Computed values

formula  symmetry  theory  formation energy [eV per atom]  experimental value
magnesium hexafluorosilicate  R-3  r2SCAN meta-GGA  -3.62  -
Cd₃In₃As₂PSe₃  Pmm2  r2SCAN meta-GGA  -0.56  -
Cs₂Ni₉In₇Sb₄  R-3m  r²SCAN+rVV10  -0.27  -
Cu₃In  P6₃/mmc  r2SCAN meta-GGA  -0.01  -
Eu₃Zn₂Sb₄  C2/m  r²SCAN+rVV10  -0.89  -
ZnAl₂SiAs₄  I-4  HSE06 hybrid DFT  -0.43  -
Tl₂WO₆  P321  r²SCAN+U  -1.43  -
Ni2TaAl  Fm-3m  r2SCAN meta-GGA  -0.47  -
cobalt dioxide  Fd-3m  r2SCAN meta-GGA  -0.97  -
ZrNi₅  P6₃mc  r2SCAN meta-GGA  -0.29  ZrNi5 (F-43m): formation enthalpy -209.9 kJ/mol (powder, calorimetry)
Pt₂GaAl  P2₁  r²SCAN+rVV10  -0.88  -
lead hafnate  Pbam  r2SCAN meta-GGA  -2.76  -
Th₂Ge₃Te  Ama2  r2SCAN meta-GGA  -0.90  -
Hf₃Pb₂N₂  R-3m  r2SCAN meta-GGA  -1.05  -
W5Ni2Rh2Ir7  Pm  r2SCAN meta-GGA  -0.29  -
La₂NdCuAl₂O₉  C2/c  r2SCAN meta-GGA  -3.14  -
LiNb₈O₁₆  P-1  r²SCANh  -2.73  -
Cs₂Cu₂TiSnO₆  P2/c  r²SCAN+rVV10  -1.85  -
KAg₂₃Ni₇InF₄₈  P1  r²SCAN+U  -1.64  -
Ca₃Y₂Ti₃O₁₂  Ia-3d  r2SCAN meta-GGA  -3.53  -
V₂W₁₀O₃₃  P-1  HSE06 hybrid DFT  -2.15  -
Pt₃Ge  I4/mcm  r2SCAN meta-GGA  -0.06  -
Li6GeTe  I41/amd  r²SCAN+rVV10  -0.64  -
Zr₂Co₃Sn₂  R3m  r2SCAN meta-GGA  -0.41  -